Crystal; Space group; System; Functional; Remark; Result; experiment
Ba₂HfPbO₆; No. 123; -2.4% axial strain in the [001] direction; HSE06; -; theoretical direct band gap 2.400 eV; -
Hf₂CN; No. 123; biaxially strained by -1.6% in the (001) plane; revTPSS; -; V/N 11.6 A^3/atom; -
B2 nickel monoaluminide; No. 221; in the IrAl lattice; MACE-MPA-0 (machine-learned potential); -; "polycrystalline shear modulus in the Voigt-Reuss-Hill approximation 37.90 GPa; E_Hill 98.30 GPa; elastic stiffness c11 102.7 GPa; elastic stiffness c12 69.59 GPa; elastic stiffness c44 65.34 GPa; νH 0.297"; "unstrained NiAl (Pm-3m): C11 = 211.5 GPa (single crystal); unstrained NiAl (B2, Pm-3m): shear modulus = 71.5 GPa (298 K), Young's modulus = 206 GPa; unstrained NiAl (Pm-3m): C12 = 135.4 GPa (single crystal), C44 = 116.8 GPa (single crystal), Poisson's ratio = 0.313 (298 K)"
Cd₅ZnS₅Se; No. 156; -; PET-OMAD-S (machine-learned potential); -; V/N 24.3 A^3/atom; -
Mn₂MgB₂; No. 65; -; SevenNet-l3i5 (machine-learned potential); -; "polycrystalline shear modulus in the Voigt-Reuss-Hill approximation 82.95 GPa; E_Hill 203.6 GPa; νH 0.227; longitudinal wave velocity of the polycrystalline aggregate 6.752 km/s; polycrystalline shear wave velocity 4.013 km/s; Debye temperature derived from elastic moduli 613.1 K"; -
CoFe; P3m1; -; PBEsol; -; magnetic moment per atom 1.80 Bohr magnetons per atom; CoFe (Pm-3m): saturation moment per atom = 2.42 μB (ordered alloy)
LaBi₂FeO₆; No. 146; at 10 GPa; PBEsol; doubtful; orientationally averaged effective hole mass (harmonic average) 2.209 m_0; -
Ni₆TlAlN₂; No. 123; biaxially strained by +0.75% in the (001) plane; MACE-MPA-0 (machine-learned potential); -; V/N 11.5 A^3/atom; -
scandium antimonide; No. 225; in the ScAs lattice; PBE; -; "mean nearest-neighbour (NN) spacing 2.744 angstrom; mean Sb-site bond distance (CN = 6) 2.744 angstrom"; -
Tl2SnF6; P-3m1; -; LDA; doubtful: it includes the strain energy of another functional's geometry; formation energy -2.36 eV atom⁻¹; -
SiGe; R-3m; -; Tersoff (force field); -; lowest zone-center optical phonon frequency (negative if imaginary) 125.5 cm-1; -
Cd₄S₃Se; No. 156; -; PBE+D3(BJ); -; theoretical bandgap 0.94 eV; -
HfSTe; -; sheet, +1% biaxial strain in its plane; PET-MAD-S 1.6 (machine-learned potential); without LO-TO splitting; top zone-centre optical mode 274 cm-1; -
MnS; F-43m; at 2 GPa; LDA; -; magnetic moment per atom 2.06 Bohr magnetons per atom; -
wurtzite GaN; P63mc; +0.8% biaxial strain in the (10-10) plane; GFN1-xTB (tight binding); -; V/N 13.1 A^3/atom; unstrained GaN (P63mc): volume = 11.52 Å³/atom (diffraction)
boron phosphide; No. 194; -1% axial strain in the [11̄00] direction; rev-vdW-DF2; -; "cell length a 3.188 angstrom; c-axis length 7.099 angstrom; ρ_calc 2.206 g/cm3; mean nearest-neighbour (NN) spacing 1.841 angstrom; min. P–1NN distance 1.841 angstrom; distance from P to its farthest first-shell neighbor 1.849 angstrom"; unstrained BP (sphalerite, F-43m): density = 2.9 g/cm³ (low-temperature form)
ZrSnO4; Cmmm; -; GW (G0W0 from PBE); -; theoretical direct band gap 3.415 eV; -
W₃S₅Se; No. 8; -; HSE06@PBE; -; theoretical bandgap 1.31 eV; -
Hg₂P₃Cl; No. 15; +0.8% axial strain in the [100] direction; PBEsol; -; "ΔE vs. the undeformed cell 0.191 meV per atom; uniaxial stress σ (positive in tension) 0.369 GPa"; -
TiReS2Se2; P-6m2; -; r2SCAN; -; density of electronic states g(E) within roughly 0.2 eV on either side of the Fermi level 0.545 states/eV per atom; -
GeSb₂STe₃; -; isolated sheet, uniaxial ΔL/L0 = -1.5% along the in-plane direction orthogonal to a shortest lattice vector; r2SCAN; doubtful; EA 4.46 eV; -
body-centered tetragonal zinc(II) oxide; -; -; revPBE; -; theoretical direct band gap 0.862 eV; ZnO (P63mc): band gap = 3.44 eV
Pb2HfTiO6; P4/mmm; at 5 GPa; SevenNet-0 (machine-learned potential); -; V/N 13.1 A^3/atom; -
Si2ZrTiO8; Pmm2; -; PBEsol; -; formation energy -2.69 eV atom⁻¹; -
InGaN₂; No. 156; biaxially strained by +1% in the (0001) plane; GFN1-xTB (tight binding); -; V/N 15.2 A^3/atom; -
HfTiSi2; P21/m; +2% uniaxial strain along [010]; LDA; -; "cell length a 5.055 angstrom; b-axis length 3.733 angstrom; c-axis length 6.573 angstrom; ρ_calc 7.566 g/cm3; mean nearest-neighbour (NN) spacing 2.517 angstrom; min. Hf–1NN distance 2.614 angstrom"; -
Sn4SiGe5; R3m; -; rSCAN; -; theoretical bandgap 0.00 eV; -
Pb₂TeS; No. 74; -; PBE; -; formation energy -0.27 eV atom⁻¹; -
LiLaAu₄Ge₄; No. 99; -; MACE-MPA-0 (machine-learned potential); -; lowest zone-center optical phonon frequency (negative if imaginary) 14.59 cm-1; -
MgZn₂O₃; No. 8; biaxially strained by -1.6% in the (001) plane; LDA; doubtful; ΔE vs. the undeformed cell 4.336 meV per atom; -
Li₂CoMn₃O₈; No. 166; +3% [112̄0] uniaxial strain, lateral dimensions fixed; PBE; doubtful; "density of electronic states g(E) within roughly 0.4 eV on either side of the Fermi level 0.281 states/eV per atom; spin polarisation in the vicinity of the Fermi level -88.68 %"; -
europium hexaboride; No. 221; -; PBEsol; -; magnetic moment per atom 0.97 Bohr magnetons per atom; saturation moment per atom = 1 μB (cubic hexaboride)